Simulation summary

Formula, Space group, System, Method, Volume [Å³ per atom], experiment
ε-FeSi, No. 198, -, DFT (PBEsol), 10.7, -
L12 ScAl3, -, under an applied pressure of 20 GPa, DFT (PBEsol), 14.4, -
niccolite (NiAs), -, biaxially strained by -1% in the (11-20) plane, PET-OMat-S (machine-learned potential), 14.3, unstrained NiAs (P63/mmc): volume 14.07 Å³/atom (diffraction)
trigonal HgZn2S3, No. 156, -, Stillinger-Weber (force field), 21.5, -
trigonal ScInGaN3, No. 156, -, DFT (LDA), 10.7, -
hexagonal TiCuAl2, No. 187, -, PET-MAD-S 1.6 (machine-learned potential), 14.7, -
cristobalite-type BAsO4, I-4, +1% biaxial strain in the (001) plane, DFT (r2SCAN), 11.6, unstrained BAsO4 (I-4): volume 11.26 Å³/atom (diffraction)
Sc3AlN4, I4/mmm, +1% biaxial strain in the (001) plane, DFT (PBEsol), 10.7, -
Ti2CGe MAX phase, P63/mmc, at 9 GPa, DFT (r2SCAN), 12.7, -
tetragonal ordered Hf0.25Ti0.75N, No. 123, -, DFT (PBE), 10.2, -
tetragonal IrO2, No. 136, under an applied pressure of 3 GPa, DFT (PBEsol), 10.5, IrO2 (P42/mnm) at ambient pressure: volume 10.68 Å³/atom (diffraction)
cubic Cs2AgPCl6, No. 225, -, MACE-MPA-0 (machine-learned potential), 28.9, -
K2S, Fm-3m, +3% uniaxial strain along [111], PET-OMat-S (machine-learned potential), 35.1, unstrained K2S (Fm-3m): volume 33.65 Å³/atom (diffraction)
hexagonal YAgSn, No. 186, -, DFT (r2SCAN), 23.8, -
theta-Al2Cu, No. 140, under an applied pressure of 6 GPa, PET-OMAD-S (machine-learned potential), 13.7, Al2Cu (I4/mcm) at ambient pressure: volume 14.96 Å³/atom (diffraction)
cubic ScN, -, -, DFT (PBEsol), 11.2, volume 10.94 Å³/atom (diffraction)
trigonal ZnSiN2, No. 156, -, DFT (PBEsol), 10.4, -
Y2C, R-3m, -, DFT (PBEsol), 22.3, volume 22.71 Å³/atom (diffraction)
L12 TiPd3, -, -, DFT (PBEsol), 14.5, volume 13.94 Å³/atom (diffraction)
hexagonal LiO, No. 194, -, PET-OMat-S (machine-learned potential), 8.3, volume 8.37 Å³/atom (diffraction)
LaGe2, P6/mmm, -, DFT (LDA), 22.7, -
AlSb, -, -, PBE+SOC, 30.3, volume 28.86 Å³/atom (diffraction)
zinc-blende ZnO, -, biaxially strained by -0.75% in the (001) plane, PET-OMat-S (machine-learned potential), 12.3, "unstrained ZnO (P63mc): volume 11.90 Å³/atom (293 K, diffraction)"
rock-salt CaSe, No. 225, biaxially strained by -1.2% in the (001) plane, DFT (PBEsol), 24.7, -